Experiment gives KTaO3 (Pm-3m) a bulk modulus of 230 GPa. With r²SCAN, we obtain for cubic KTaO3 (Pm-3m starting model) a bulk modulus of 210 GPa. With MACE-MPA-0 (machine-learned potential), we obtain for Ir2O3 in R-3c a bulk modulus of 266 GPa. Calculations on CsSnGaF6 in P1 with HSE yield a bulk modulus of 17 GPa. With GGA-PBEsol, we obtain for CoNi2Mn in R-3m a bulk modulus of 251 GPa. In the lab, OsB (P-6m2) shows a bulk modulus of 431 GPa (powder). Calculations on hexagonal OsB (osmium boride) in P-6m2 with r²SCAN yield a bulk modulus of 379 GPa. Calculations on cubic Ru4ZrGe3 (ruthenium zirconium germanide) in Im-3m with HSE yield a bulk modulus of 242 GPa. With HSE, we obtain for tetragonal intermetallic Mg3ScAg4 in P4/mmm a bulk modulus of 68 GPa. With PET-OMAD-S (machine-learned potential), we obtain for monoclinic ZrTaTiSi6 (zirconium tantalum titanium silicide) in P2 a bulk modulus of 145 GPa.